Simulation summary

DFT-PBEsol run on BiTe (space group Fm-3m), on the lattice of InTe finished: calculated bandgap = 0.00 eV
GW (G₀W₀@r2SCAN) run on hafnium germanate (HfGeO4) (space group #65), biaxially strained by +1% in the (001) plane finished: calculated bandgap = 3.66 eV
N12 run on Zr3Si (space group #139) finished: near-Fermi-level density of states (DOS, window half-width ≈ 0.2 eV) = 0.967 states/eV per atom, mean Fermi velocity ⟨v_F⟩ = 3.129 10⁵ m/s
r2SCAN+D3(BJ) run on MgCu2SiS2TeSe (space group #1) (remark: doubtful: it includes the strain energy of another functional's geometry) finished: mixing energy relative to MgCu2SiS2Se2 and MgCu2SiS2Te2 in the C2 structure = 6.717 meV per atom
hybrid DFT (HSE06) run on PbMg4SeTe4 (space group #139) finished: calculated bandgap = 0.92 eV
MACE-MPA-0+D3(BJ) (machine-learned potential) run on Zn2Ge2P2SbAs (space group #1), (001)-plane biaxial strain: +2.4%, cell clamped out of plane finished: strain energy per atom = 12.30 meV per atom, mean biaxial stress (tension positive) = 3.474 GPa
DFT (r2SCAN) run on gallium nitride (GaN), under uniaxial strain of +1.2% in the [1-100] direction finished: unit cell dimension a = 3.214 Å, length of lattice vector c = 5.183 Å, ρ = 6.043 g/cm3, average nearest-neighbour interatomic distance = 1.953 Å, shortest center-to-vertex distance in the Ga coordination polyhedron = 1.953 Å, longest Ga bond length in the first coordination shell = 1.958 Å; vs measured: unstrained GaN (P63mc): density 6.1 g/cm³ (298 K); unstrained GaN (hexagonal, P63mc): a = 3.18, c = 5.17 Å (300 K)
MS1 run on ordered YIn0.5Ga0.5 (space group #38) finished: ΔE_f = -0.65 eV/atom
PET-OMAD-S (machine-learned potential) run on MoTiSiGe3 (space group C2) finished: K_0 = 147 GPa
DFT (r2SCAN) run on ZnCd3Hg2Se4Te2 (space group #8) finished: V/N = 29.9 Å^3/atom
hybrid DFT (HSE06) run on La3YAl8 (space group #156) finished: near-Fermi-level density of states (DOS, window half-width ≈ 0.4 eV) = 0.500 states/eV per atom
SCAN run on InGa2AlSb4 (space group #25) finished: ΔE_f = -0.16 eV/atom
TPSS run on Nb3Pd (space group #223) finished: ΔE_f = -0.15 eV/atom
DFT-PBEsol run on Mg3STe2 (space group #164), biaxially strained by +1% in the (10-10) plane finished: strain energy per atom = 1.583 meV per atom, mean biaxial stress (tension positive) = 1.093 GPa
DFT-PBEsol run on BeZn3Te4 (space group #215), (001)-plane biaxial strain: +3%, cell clamped out of plane finished: minimum optical phonon frequency ω_min at the Γ point (imaginary modes negative) = 57.58 cm-1, ε_∞ (isotropic average) = 8.719, orientationally averaged refractive index in the long-wavelength limit = 2.953
DFT (r2SCAN) run on trirutile magnesium tantalate, biaxially strained by +1.5% in the (001) plane finished: ε_∞ (isotropic average) = 4.665, orientationally averaged refractive index in the long-wavelength limit = 2.160, double refraction (n_e − n_o) = 0.089; vs measured: unstrained MgTa2O6 (P42/mnm): refractive index 2.07 (in the basal plane, direct focusing in a polarizing microscope)
HISS+SOC run on CaRh3GaGe (space group P-6m2) finished: V/N = 16.9 Å^3/atom
MACE-MPA-0 (machine-learned potential) run on HfSc2B6 (space group P6/mmm) finished: elastic stiffness constant C44 = 189.0 GPa, ν_H = 0.165, v_L (polycrystal) = 8.835 km/s, polycrystalline transverse sound velocity = 5.599 km/s, θ_D from the mean sound velocity = 851.4 K
hybrid DFT (HSE06) run on rock-salt ScS (space group Fm-3m) finished: calculated bandgap = 0.00 eV; vs measured: band gap 0 eV (a metal, no gap)
HISS run on CdIn2SnAs4 (space group #121) finished: V/N = 27.9 Å^3/atom
DFT (r2SCAN) run on K2ScRuO6 (space group #38) finished: near-Fermi-level density of states (DOS, window half-width ≈ 0.2 eV) = 0.340 states/eV per atom, spin polarisation of the electronic states near the Fermi level = 94.55 %, maximum atom-resolved spin moment = 0.556 μ_B
DFT (r2SCAN) run on ordered Hg0.25Zn0.75S (space group #8), external pressure of 0.5 GPa finished: minimum optical phonon frequency ω_min at the Γ point (imaginary modes negative) = 30.00 cm-1
DFT-PBEsol run on lithium scandate (LiScO2) (space group #141) (remark: without LO-TO splitting) finished: highest optical phonon frequency at Γ = 512 cm-1
DFT-PBEsol run on FeCo4Mn (space group P6/mmm), +2.4% uniaxial strain along [0001], other dimensions held (remark: doubtful) finished: near-Fermi-level density of states (DOS, window half-width ≈ 0.2 eV) = 0.971 states/eV per atom, spin polarisation of the electronic states near the Fermi level = -40.48 %, maximum atom-resolved spin moment = 2.945 μ_B, strain energy per atom = 6.824 meV per atom, uniaxial normal stress (compression negative) = 8.096 GPa
PET-OMat-S (machine-learned potential) run on GeSi6C (space group #160), under uniaxial strain of +1.6% in the [1-100] direction finished: V/N = 18.5 Å^3/atom
DFT (r2SCAN) run on TiRuPt (space group #194) finished: resistivity ρ at 300 K = 33.8 μΩ·cm
PET-OMAD-S (machine-learned potential) run on SrCaRu2Ge2 (space group #99) finished: K_0 = 53 GPa
DFT (LDA) run on Hf2TiS2Se4 (space group #156), biaxially strained by -4.5% in the (0001) plane finished: near-Fermi-level density of states (DOS, window half-width ≈ 0.2 eV) = 0.208 states/eV per atom
DFT (LDA) run on MgZn5SSe5 (space group Pm) finished: calculated direct gap E_g,dir = 1.288 eV
DFT (r2SCAN) run on ordered Ti0.25Zr0.75O2 (space group #121) finished: V/N = 11.1 Å^3/atom
DFT-PBEsol run on Au4Zn3 (space group #139) finished: minimum optical phonon frequency ω_min at the Γ point (imaginary modes negative) = 41.90 cm-1
DFT-PBEsol run on ScTlGeF6 (space group P312) (remark: doubtful: the cell is unstable against strain in DFT) finished: elastic stiffness constant C11 = 32.38 GPa, elastic stiffness constant C12 = 76.61 GPa, elastic stiffness constant C13 = 20.54 GPa, elastic stiffness constant C33 = 26.13 GPa, elastic stiffness constant C44 = 9.85 GPa